First-principles data

Na$_2$Fe$_2$Cl$_9$ in P$\bar{1}$ by r2SCAN+rVV10 → magnetic moment 0.00 μB/atom
CaZnGe in P6$_3$/mmc by r2SCAN → shear modulus 46 GPa, Young's modulus 109 GPa
AgAsP$_2$S$_6$ in P2$_1$ by r2SCAN → calculated band gap 2.02 eV
MnCrGeO$_6$ in P4$_2$nm, double counting: following, kelvin: 600 by PBEsol+DMFT at 600 K with no U on the anions, paramagnetic → paramagnet's gap by DMFT 0.0 eV, paramagnet's largest lasting local moment along one axis by DMFT 2.8 μB, largest instantaneous local moment along one axis by DMFT 3.02 μB
NaBaF3 in R-3c by the learned potential PET-MAD, at its own relaxed structure and not DFT's → volume in a learned potential, at its own relaxed structure 15.40 Å³ per atom, formation energy in a learned potential, at its own relaxed structures -3.667 eV per atom, energy above rivals in a learned potential, at its own relaxed structures 48 meV per atom
NaLiSe in Pnma by r2SCAN → density 3.09 g/cm³, energy above competing phases -11 meV/atom, cohesive energy 3.09 eV/atom
MgNiRh$_2$B in P4/mbm, double counting: fixed, kelvin: 600 by PBEsol+DMFT at 600 K with a fixed double counting, paramagnetic → electronic heat capacity coefficient γ by DMFT, per formula unit 19.3 mJ/(mol K²)
LiVN$_2$ in P4/nmm by HSE06 → calculated band gap 0.78 eV
titanium oxybromide in Pmmn by r2SCAN linear response, Monte Carlo → Néel temperature by linear response 22 K
Ni6BAs2 in P-62m by r2SCAN → volume 10.8 Å³/atom
PbAuF$_8$ in P$\bar{1}$ by HSE06 → largest atomic moment 0.46 μB, magnetisation 0.00 T, lead of parallel spins over the best other order -5 meV per magnetic atom
Cs$_2$LaReO$_6$ in Fm$\bar{3}$m by PBE → volume 16.8 Å³/atom
Fe$_2$CoSn$_3$ in Cmmm by PBE → formation energy -0.01 eV/atom
TlI-type silver(I) chloride by HSE06 → calculated least direct gap 3.52 eV [expt.: AgCl (Fm-3m): smallest direct gap 5.15 eV (single crystal, direct transition at zone centre)]
La$_2$CoO$_4$ in I4/mmm by r2SCAN+U → volume 14.6 Å³/atom [expt.: La2CoO4 (Cmce): volume 13.50 Å³/atom (diffraction)]
Na$_4$AgBr$_5$ in R$\bar{3}$m by HSE06 → calculated band gap 4.05 eV